Calculations on rutile O2Ti (biaxially strained by +0.5% in the (001) plane) with PET-OMat-S (machine-learned potential) yield an E_strained − E_unstrained of 0.554 meV/atom and an average in-plane stress (tensile positive) of 1.652 GPa.
Calculations on Na3O12W4 (Im-3m) with PBEsol yield a N(E) within ~0.4 eV of EF of 0.171 states/eV per atom.
Calculations on 2H-AsIn with PBE+D3(BJ) yield an average volume per atom of 29 Å³/atom. As measured, AsIn (F-43m) has a volume of 27.79 Å³/atom (diffraction).
With MACE-MPA-0 (machine-learned potential), we obtain for ordered AlP0.25As0.75 (Amm2) ([001], [010] shear strain component = +3.6%) an E_strained − E_unstrained of 4.622 meV/atom and a shear stress of 1.811 GPa.